a (100)-oriented MgPd₅Zn₂ surface in I4/mmm (4.1 Å thin film) was studied in BEEF-vdW (remark: doubtful: it includes the strain energy of another functional's geometry), where its surface energy equals 1.26 J m⁻². Within optB88-vdW, Ba substituting for Sr in SrZn₂Al₆ in P4/mmm (substitution level 1/4) (remark: doubtful) is found to have a density of states N(E) averaged over approximately E_F ± 0.4 eV of 0.422 states/eV per atom. The (111) surface of Ba2OsH6 in Fm-3m (4.6 Å film) was studied in vdW-DF2, where its surface energy equals 0.53 J m⁻². a (010)-oriented Ti₂W surface in P2₁/m (8.9 Å thin film) was studied in DFT-HSE06, where its calculated bandgap equals 0.00 eV. Within DFT-HSE06, Cu substituting for Ni (9-fold site) in MgScNi in P31m (substitution level 1/9) is found to have a density of states N(E) averaged over approximately E_F ± 0.4 eV of 0.640 states/eV per atom. Within r2SCAN+SOC, Pb substituting for In in Pd₇In in Fm3̄m (substitution level 1/4) is found to have a density of states N(E) averaged over approximately E_F ± 0.4 eV of 1.125 states/eV per atom. Within PET-OMAD-S (machine-learned potential), Rh₂Ag₂Cu₁₀TaAl in Fmm2 (remark: doubtful: the cell and its end members may not have kept one structure) is found to have an enthalpy of mixing ΔH_mix from the Pmm2 end members RhAgCu₅Al and RhAgCu₅Ta of 4.893 meV/atom. Rb₄Mg₂IClBr₆ in C2/m was studied in DFT-r2SCAN, where its enthalpy of mixing ΔH_mix from the Immm end members Rb₂MgClBr₃ and Rb₂MgIBr₃ equals 0.439 meV/atom. A neutral Zr vacancy (next to 3 C and 3 N) in Hf₃Zr₂C₂N₃ in Cm (30 atoms per supercell, pure elements as reference) was studied in TM (remark: doubtful: it includes the strain energy of another functional's geometry), where its defect formation energy equals 5.65 eV. HfTi₃Se₈ in P3̄m1 was studied in DFT (LDA), where its density of states N(E) averaged over approximately E_F ± 0.4 eV equals 0.338 states/eV per atom. Within TASK, InAl₂BP₄ in Pm is found to have a calculated largest spacing between adjacent energy levels near the Fermi level of 1.175 eV and a calculated energy separation between the highest filled and lowest empty states of 1.175 eV. Within HISS, CaNi₄B in P6/mmm is found to have a density of states N(E) averaged over approximately E_F ± 0.4 eV of 0.347 states/eV per atom. a (110)-oriented V₈Co surface in I4/mmm (6.2 Å thin film) was studied in r2SCAN+rVV10, where its surface energy equals 3.29 J m⁻². A neutral Ge vacancy (next to 4 Nb, 1 Sc and 4 Y) in YScNb2Ge2 in P4mm (24-atom cell) was studied in vdW-DF-cx, where its density of states N(E) averaged over approximately E_F ± 0.4 eV equals 0.927 states/eV per atom. a (100)-oriented AuAg₂In surface in I4/mmm (6.1 Å thin film) was studied in DFT-PBEsol, where its density of states N(E) averaged over approximately E_F ± 0.2 eV equals 0.339 states/eV per atom. HfFe₄Ni in F4̄3m was studied in PET-OMat-S (machine-learned potential), where its ΔH_f equals -0.13 eV atom⁻¹. CsLiTlBi in R3m was studied in DFT-r2SCAN, where its lattice parameter a equals 4.929 Å and its lattice parameter c equals 21.58 Å. Within DFT-r2SCAN, Zr substituting for Ti (12-fold site) in Ti₄Ga₂AlGe₅ in C2 (substitution level 1/16) is found to have a lattice parameter a of 5.245 Å, a length of lattice vector b of 5.245 Å, a lattice parameter c of 14.26 Å, an avg. dopant–NN distance (12 neighbors) of 2.953 Å and a relative change in volume per atom of 0.934 %. Within DFT-PBEsol, Sr₅Sn₂ in C2/c is found to have a mean atomic volume of 40.7 A^3/atom. Within r2SCAN+SOC, In substituting for Zn (8-fold site) in Ca2Zn3Ga4Sn in C222 (1 in 9) is found to have a density of states N(E) averaged over approximately E_F ± 0.4 eV of 0.234 states/eV per atom. Experiment gives UCu2Si2 (I4/mmm) a volume of 15.75 Å³/atom (diffraction). UCu2Si2 in P4/nmm was studied in DFT-PBEsol, where its mean atomic volume equals 15.2 A^3/atom. A neutral As vacancy in Ti₆AlAs₂ in P31m (27 atoms per supercell, pure elements as reference) was studied in DFT-PBEsol, where its defect formation energy equals 4.24 eV. A 2D sheet of PH₄Br in P4/nmm (1-layer slab) was studied in HSE06+D3, where its lattice parameter a equals 7.002 Å. Measurements on SiO2 (P42/mnm) find a volume of 7.75 Å³/atom (diffraction). stishovite (SiO₂) was studied in DFT-PBEsol, where its mean atomic volume equals 7.9 A^3/atom. A neutral Sb vacancy in AgSnSb in F-43m (24-atom cell) was studied in DFT-PBEsol, where its calculated energy separation between the highest filled and lowest empty states equals 0.000 eV. Within SevenNet-0 (machine-learned potential), Al5N2AsSb2 in Imm2 is found to have a Hill shear modulus of 19.35 GPa, a VRH Young's modulus of 53.32 GPa, a maximum phonon frequency at Γ (simulation cell) of 546.8 cm-1, a Poisson's ratio (Voigt–Reuss–Hill average) of 0.378, a polycrystalline longitudinal sound velocity of 4.712 km/s and a v_t (polycrystal) of 2.087 km/s. Cd₅SeS₂Te₂ in Cm was studied in DFT-r2SCAN, where its ΔH_f equals -0.67 eV atom⁻¹. Experimentally, IrBr3 (C2/m) has a density of 6.82 g/cm³ (monoclinic, 298 K) and a = 6.3, b = 10.98, c = 6.34 Å (X-ray diffraction, on the paper's own axes). IrBr3 in C2/m was studied in r2SCAN+rVV10, where its density equals 6.851 g/cc, its average nearest-neighbor distance equals 2.490 Å, its lattice parameter a equals 6.350 Å, its length of lattice vector b equals 11.00 Å, its lattice parameter c equals 6.318 Å and its angle β between the conventional lattice vectors a and c equals 108.4 °. MoRh₂Cu in I4/mmm was studied in BEEF-vdW, where its density of states N(E) averaged over approximately E_F ± 0.4 eV equals 0.662 states/eV per atom. a (112̄0)-oriented KGdS₂ surface in R3̄m (6.1 Å thin film) was studied in DFT-PBEsol, where its average nearest-neighbor distance equals 2.770 Å, its film thickness (nucleus to nucleus) equals 4.385 Å and its smallest interatomic separation equals 2.601 Å. O substituting for F in K₅H₄F in Immm (substitution level 1/5) was studied in r2SCAN+D3(BJ), where its net μ_spin per cell equals 1 μB and its highest spin moment of any atom equals 0.923 μB. Au₅Zn₄Al in P4/mmm was studied in PET-MAD-S 1.6 (machine-learned potential) (remark: doubtful: it relaxed to a cell whose proportions differ from the given one's by over 8%), where its C44 equals 36.53 GPa and its Poisson's ratio (Voigt–Reuss–Hill average) equals 0.436.